Calculated properties

r2SCAN gives the Cr-Co-Cu compound CrCo₅Cu₂ in I4/mmm (remark: doubtful) a net spin moment of 0.6 μB per atom. r2SCAN gives the V-Ni compound V₁₁Ni in Immm (remark: doubtful: the average over energy may be far from the value at the Fermi level itself, and can even change the other way) a mean density of states in a window of roughly ±0.4 eV centred on EF of 1.181 states/eV per atom. HSE06 predicts that the scandium indium oxide Sc₃InO in Pm3̄m (uniaxially strained by +1% along [111]) has a mean density of states in a window of roughly ±0.2 eV centred on EF of 0.506 states/eV per atom. r²SCAN+rVV10 predicts that trigonal Ge₂Bi₂Te₅ (ε_biax = -2.4% in the (0001) plane, all other strains zero) has a hole effective mass (harmonic mean over directions) of 0.075 m0, a total energy per atom referenced to zero strain of 12.43 meV/atom and a ⟨σ∥⟩ (tension positive) of -2.717 GPa. PBEsol gives Hg₃Zn₅S₆Se₂ in P3m1 (under biaxial strain of +0.8% in the (0001) plane) a volume per atom of 22 Å³/atom. OFR2 gives the iron carbide Fe₃C in R3̄c (uud spin arrangement) a net spin moment of 0.4 μB per atom. Experimentally, Fe3C (cementite, Pnma) has a saturation moment per atom of 1.2 μB (291 K, average per Fe atom at 18 C). SevenNet-l3i5+D3(BJ) (machine-learned potential) gives C₄H₁₂I₂CuN₂₀ in P4nc (remark: doubtful: it relaxed to a cell whose proportions differ from the given one's by over 8%; without LO-TO splitting) a maximum zone-center phonon frequency (no LO-TO splitting) of 3430 cm^-1. B1WC gives Na₄Y₂ScInS₈ in C2/m (lattice parameters set to Na₄Y₂ScInSe₈ values) a calculated lowest direct band-gap energy E_dir of 1.993 eV. r2SCAN gives the indium titanium telluride InTiTe₂ in P4/mmm a net spin moment of 0.5 μB per atom. PET-OMAD-S (machine-learned potential) gives Cd4SSe2Te in P2/m an enthalpy of formation of -0.4 eV per atom. HSE06 predicts that the titanium vanadium niobium oxide TiV₂NbO₈ in P2/m has a largest single-site spin moment (m_max) of 1.412 μ_B. PBE0-1/3 gives Cd5ZnSSe5 in P3m1 (-1% biaxial strain in the (0001) plane) a calculated band gap Eg of 2.8 eV. LDA gives half-Heusler MgCuSb in F4̄3m (under biaxial strain of +1.5% in the (001) plane) a volume per atom of 20 Å³/atom. Measurements on unstrained MgCuSb (F-43m) find a volume of 19.55 Å³/atom (diffraction). r²SCAN+rVV10 gives W₂SSeTe₂ in P3m1 a volume per atom of 22 Å³/atom. PET-OMat-S (machine-learned potential) gives the Au-Pd-Sn compound AuPd₂Sn₂ in Pmma an enthalpy of formation of -0.4 eV per atom. MACE-MPA-0 (machine-learned potential) predicts that IrPdGe2Si2 in R-3m has a softest optical mode frequency at q = 0 (negative if unstable) of 41.41 cm^-1. TASK predicts that the strontium copper fluoride SrCuF₄ in I4/mcm has a largest single-site spin moment (m_max) of 0.760 μ_B. vdW-DF-cx gives the mercury gallium telluride HgGaTe₂ in I4/mcm an enthalpy of formation of -0.2 eV per atom. PBEsol predicts that the barium silver gold oxide Ba₄AgAuO₆ in Cmcm (external pressure of 20 GPa) has a hole effective mass (harmonic mean over directions) of 0.545 m0. optPBE-vdW gives the manganese gallium carbide Mn₆Ga₂C in Fm3̄m a calculated band gap Eg of 0.0 eV. PBEsol predicts that the Ni-Cu compound Ni₂Cu in P3̄m1 (under biaxial strain of -0.75% in the (0001) plane) has an orbital magnetic moment of the most magnetic element of 0.038 μ_B, a total energy per atom referenced to zero strain of 1.633 meV/atom and a ⟨σ∥⟩ (tension positive) of -3.370 GPa. r2SCAN predicts that MgCd2Zn4Te7 in R3m (+0.75% biaxial strain in the (0001) plane) has a lattice strain Δd/d0 of the (0001) planes of -0.487 %. HSE06 predicts that FePb4 in P4/mcc (remark: doubtful) has a compression modulus of 39 GPa. PBEsol predicts that the zirconium niobium oxide ZrNbO₄ in R3̄m (uniaxially strained by -1% along [0001]) has a mean density of states in a window of roughly ±0.2 eV centred on EF of 0.946 states/eV per atom, a total energy per atom referenced to zero strain of 0.134 meV/atom and a σ (uniaxial, tension positive) of -1.121 GPa.